{"formula": "orthorhombic Ru2V", "sg": "Immm, #71", "xc": "r²SCAN", "lowest zone-center optical phonon frequency (negative if imaginary) [1/cm]": 76.07}
{"formula": "tetragonal Li3Ni", "sg": "P4/mmm, #123", "xc": "HSE06", "remark": "doubtful: it relaxed to a cell whose proportions differ from the given one's by over 8%", "lowest zone-center optical phonon frequency (negative if imaginary) [1/cm]": 116.4}
{"formula": "rhombohedral MnCr3Hf2", "sg": "R-3m, #166", "case": "+3.6% uniaxial strain along [11-20]", "xc": "PBEsol", "lowest zone-center optical phonon frequency (negative if imaginary) [1/cm]": 151.1}
{"formula": "monoclinic Mo5Ta", "sg": "P2/m, #10", "case": "-1% uniaxial strain along [100]", "xc": "EAM (force field)", "lowest zone-center optical phonon frequency (negative if imaginary) [1/cm]": 140.7}
{"formula": "cubic In4AsP3", "sg": "Pm-3m, #221", "case": "+2% uniaxial strain along [110]", "xc": "r²SCAN", "lowest zone-center optical phonon frequency (negative if imaginary) [1/cm]": 43.55}
{"formula": "tetragonal Mn2La2O3Te2", "sg": "I4/mmm, #139", "case": "-2.4% biaxial strain in the (100) plane", "xc": "MACE-MPA-0 (machine-learned potential)", "lowest zone-center optical phonon frequency (negative if imaginary) [1/cm]": 75.13}
{"formula": "orthorhombic Zn2Ca2Sr", "sg": "Cmmm, #65", "xc": "MACE-MPA-0 (machine-learned potential)", "lowest zone-center optical phonon frequency (negative if imaginary) [1/cm]": 61.16}
{"formula": "monoclinic GaAl3Fe2", "sg": "C2, #5", "xc": "r²SCAN", "lowest zone-center optical phonon frequency (negative if imaginary) [1/cm]": 115.3}
{"formula": "rhombohedral Si4GeSn3", "sg": "R3m, #160", "case": "+2% biaxial strain in the (0001) plane", "xc": "PBEsol", "lowest zone-center optical phonon frequency (negative if imaginary) [1/cm]": 34.87}
{"formula": "rhombohedral AlIn2Sc2N5", "sg": "R-3m, #166", "case": "at 1.5 GPa", "xc": "r²SCAN", "lowest zone-center optical phonon frequency (negative if imaginary) [1/cm]": 97.81, "directionally averaged lattice thermal conductivity κL at 300 K [W/mK]": 8.629, "phonon thermal conductivity perpendicular to the c-axis at 300 K [W/mK]": 9.599, "c-axis component of the lattice thermal conductivity tensor at 300 K [W/mK]": 6.689, "average lattice thermal conductivity of the isotopically pure crystal at 300 K [W/mK]": 8.637}
{"formula": "tetragonal Au3Ni", "sg": "P4/mmm, #123", "case": "-4.5% biaxial strain in the (001) plane", "xc": "r²SCAN", "lowest zone-center optical phonon frequency (negative if imaginary) [1/cm]": 49.08}
{"formula": "tetragonal AuNaCs2O", "sg": "P4/mmm, #123", "xc": "MACE-MPA-0 (machine-learned potential)", "lowest zone-center optical phonon frequency (negative if imaginary) [1/cm]": 16.10}
{"formula": "rhombohedral AlPd2La", "sg": "R-3m, #166", "xc": "HISS", "lowest zone-center optical phonon frequency (negative if imaginary) [1/cm]": 88.11}
{"formula": "orthorhombic In3Hg6Nb2Ta", "sg": "Cmmm, #65", "case": "on the lattice of TaNb2Au6In3", "xc": "PET-OMAD-S (machine-learned potential)", "lowest zone-center optical phonon frequency (negative if imaginary) [1/cm]": 57.00}
{"formula": "monoclinic Al2InNAs2", "sg": "Cm, #8", "xc": "SevenNet-0 (machine-learned potential)", "remark": "doubtful: it relaxed to a cell whose proportions differ from the given one's by over 8%", "lowest zone-center optical phonon frequency (negative if imaginary) [1/cm]": 52.71}
{"formula": "hexagonal Al2Y", "sg": "P6/mmm, #191", "case": "+2% biaxial strain in the (0001) plane, other dimensions held", "xc": "PBEsol", "lowest zone-center optical phonon frequency (negative if imaginary) [1/cm]": 151.7}
{"formula": "Cd4Zn2Se5Te", "sg": "P3m1", "case": "at 1.5 GPa", "xc": "r²SCAN", "lowest zone-center optical phonon frequency (negative if imaginary) [1/cm]": 20.44}
{"formula": "In3GaAsPSb2", "sg": "Cm", "case": "-1.5% biaxial strain in the (001) plane", "xc": "PBEsol", "lowest zone-center optical phonon frequency (negative if imaginary) [1/cm]": 31.93}
{"formula": "tetragonal FeCoScGe2", "sg": "I-4m2, #119", "xc": "r²SCAN", "lowest zone-center optical phonon frequency (negative if imaginary) [1/cm]": 134.1}
{"formula": "monoclinic Li2Rb2GeO4", "sg": "C2/m, #12", "xc": "r²SCAN", "lowest zone-center optical phonon frequency (negative if imaginary) [1/cm]": -65.01, "average electronic part of the relative permittivity": 3.388, "mean long-wavelength refractive index": 1.841}
{"formula": "monoclinic PbHfSr4O8", "sg": "P2/m, #10", "case": "+4.5% shear strain between [001] and [010]", "xc": "r²SCAN", "lowest zone-center optical phonon frequency (negative if imaginary) [1/cm]": 28.92, "average electronic part of the relative permittivity": 3.963, "mean long-wavelength refractive index": 1.991}
{"formula": "orthorhombic Ga3Fe2Mn", "sg": "Cmmm, #65", "xc": "PET-OMat-S (machine-learned potential)", "lowest zone-center optical phonon frequency (negative if imaginary) [1/cm]": 92.80}
{"formula": "Nb2NiSi2", "sg": "P4/mbm", "xc": "PET-OMat-S (machine-learned potential)", "lowest zone-center optical phonon frequency (negative if imaginary) [1/cm]": 102.3}
{"formula": "orthorhombic H2HgNCl", "sg": "Pmma, #51", "case": "+1% uniaxial strain along [010], other dimensions held", "xc": "LDA", "lowest zone-center optical phonon frequency (negative if imaginary) [1/cm]": 45.06}
{"formula": "trigonal WNbSi2C4", "sg": "P3m1, #156", "xc": "HSE06", "lowest zone-center optical phonon frequency (negative if imaginary) [1/cm]": 84.44}
{"formula": "trigonal Tl3Pd2", "sg": "P-3m1, #164", "case": "-2.4% biaxial strain in the (10-10) plane", "xc": "vdW-DF", "lowest zone-center optical phonon frequency (negative if imaginary) [1/cm]": 43.00}
{"formula": "monoclinic CdNa2GeTe2Se2", "sg": "C2, #5", "case": "on the lattice of Ag2CdGeTe2Se2", "xc": "r²SCAN", "lowest zone-center optical phonon frequency (negative if imaginary) [1/cm]": 25.68}
{"formula": "cubic Cu4AuZr", "sg": "F-43m, #216", "case": "+1.6% biaxial strain in the (111) plane", "xc": "PBEsol", "lowest zone-center optical phonon frequency (negative if imaginary) [1/cm]": 97.98}
{"formula": "rhombohedral Zn4HgSSe4", "sg": "R3m, #160", "xc": "Stillinger-Weber (force field)", "lowest zone-center optical phonon frequency (negative if imaginary) [1/cm]": 36.41}
{"formula": "NiAs-type BaO", "sg": "P63/mmc", "case": "-1.2% uniaxial strain along [1-100]", "xc": "PET-OMat-S (machine-learned potential)", "lowest zone-center optical phonon frequency (negative if imaginary) [1/cm]": 78.09}
{"formula": "3R-WS2", "case": "+1% uniaxial strain along [11-20]", "xc": "r2SCAN+D3(BJ)", "lowest zone-center optical phonon frequency (negative if imaginary) [1/cm]": 297.7, "directionally averaged lattice thermal conductivity κL at 300 K [W/mK]": 125.8, "phonon thermal conductivity perpendicular to the c-axis at 300 K [W/mK]": 187.0, "average lattice thermal conductivity of the isotopically pure crystal at 300 K [W/mK]": 170.6, "lab value": "unstrained WS2 (P63/mmc): thermal conductivity 53 W/(m K) (bilayer), thermal conductivity 124 W/(m K) (in the basal plane, 295 K)"}
{"formula": "cubic GaCo2Fe", "sg": "Fm-3m, #225", "case": "-1.5% uniaxial strain along [111]", "xc": "HSE06", "lowest zone-center optical phonon frequency (negative if imaginary) [1/cm]": 144.9}